We ran r2SCAN+D3(BJ) on Al₆Te₂Se₃S (space group P3m1, #156) (under biaxial strain of +2% in the (0001) plane) and found that its calculated band gap is 1.22 eV.

We ran hybrid DFT (HSE06) on ZnMgO₂ (space group C2/m, #12) (8 GPa) and found that its calculated band gap is 4.20 eV. In experiments on Mg0.5Zn0.5O (alloy), the band gap is 4.5 eV (film).

When C₁₀H₈Br₂Fe (space group P2₁, #4) (1 GPa) is calculated with DFT (LDA), the calculated band gap is 2.65 eV.

When Hf2NbVO8F2 (space group Cm) is calculated with DFT-PBEsol, the calculated band gap is 3.15 eV.

When Mg2Pt2Ga3 (space group C2/m) is calculated with mBEEF, the calculated band gap is 0.00 eV.

We ran PBEsol+DMFT on HfTi3C3Si (space group R3m) (+0.5% uniaxial strain along [0001]) and found that its calculated band gap is 0.00 eV.

We ran RS-DDH on C₆H₆O₄ (space group P2₁, #4) and found that its calculated band gap is 6.77 eV.

When KErS2 (space group P63/mmc) is calculated with DFT (r2SCAN), the calculated band gap is 1.40 eV.

When PtS₂O₈ (space group C2/m, #12) is calculated with DD-PBE0, the calculated band gap is 4.46 eV.

When TiPb₂O₃F₂ (space group P4/nmm, #129) is calculated with DFT-PBEsol, the calculated band gap is 2.33 eV.

When a 2D form of Mo₂S₂SeTe is calculated with hybrid DFT (HSE06), the calculated band gap is 1.90 eV.

We ran WC on PbS₂ (lead(IV) sulfide) (space group Pnma, #62) and found that its calculated band gap is 0.30 eV.

When Pt₃SnTe₈ (space group P3̄m1, #164) (under biaxial strain of +1% in the (0001) plane) is calculated with DFT (LDA), the calculated band gap is 0.00 eV.

We ran SG4 on MgHg3SSe3 (space group P3m1) and found that its calculated band gap is 0.00 eV.

When BaCrO₄ (barium chromate) (space group I4₁/a, #88) is calculated with PBEsol+U, the calculated band gap is 2.68 eV. Experiment gives BaCrO4 (Pnma) a band gap of 2.6 eV.

When Sn₂Au₂CaSr (space group P3̄m1, #164) is calculated with hybrid DFT (HSE06), the calculated band gap is 0.00 eV.

We ran DD-RSH-CAM on BaSbAsO₆ (space group P312, #149) and found that its calculated band gap is 6.77 eV.

When MgAl2B6 (space group P6/mmm) is calculated with DFT (r2SCAN), the calculated band gap is 0.00 eV.

When Al₂In₄P₃As₃ (space group P3m1, #156) is calculated with DFT-PBEsol, the calculated band gap is 0.53 eV.

When PbCu₂BeTe₄ (space group Ama2, #40) is calculated with DFT-PBEsol, the calculated band gap is 0.00 eV.

We ran DFT-PBEsol on Au₅K₇Sb₄O₁₆ (space group P2, #3) and found that its calculated band gap is 1.06 eV.

When tetragonal SrTiO3 (space group I4/mcm) (+1.5% biaxial strain in the (110) plane) is calculated with AK13, the calculated band gap is 2.29 eV. In experiments on unstrained SrTiO3 (perovskite, I4/mcm), the band gap is 3.22 eV (single crystal, 8 K, photoluminescence).

When Be3CdS4 (space group P-43m) is calculated with DFT (r2SCAN), the calculated band gap is 3.67 eV.

We ran HSE12+SOC on SnAgAu₂ (space group R3m, #160) and found that its calculated band gap is 0.00 eV.

We ran DFT (LDA) on Cr₅Sc (space group C2/m, #12) and found that its calculated band gap is 0.00 eV.

When Hf₅Se₉Te (space group P3m1, #156) (under biaxial strain of +2% in the (0001) plane) is calculated with rev-vdW-DF2, the calculated band gap is 0.00 eV.

We ran hybrid DFT (HSE06) on SnPb₂S₃ (space group Immm, #71) (initial space group: Immm) and found that its calculated band gap is 0.41 eV.

We ran hybrid DFT (HSE06) on Ga₂Sc₃N₅ (space group I4̄m2, #119) and found that its calculated band gap is 3.22 eV.

We ran rev-vdW-DF2 on HgB₂C₈N₈ (space group P3̄m1, #164) (1 GPa) and found that its calculated band gap is 4.32 eV.

We ran GW (G₀W₀@PBE) on AsCl₃ (arsenic trichloride) (space group R3̄, #148) (2 GPa) and found that its calculated band gap is 5.60 eV.

We ran HSE06@PBE on Zr₂SrBaO₆ (space group Imm2, #44) and found that its calculated band gap is 5.36 eV.

When MnSe (manganese selenide) (space group R3̄m, #166) is calculated with DFT (LDA) (remark: doubtful: the gap is so narrow that the bands may be crossed or inverted), the calculated band gap is 0.05 eV. In the lab, MnSe (NaCl type, Fm-3m) shows a band gap of 2.5 eV.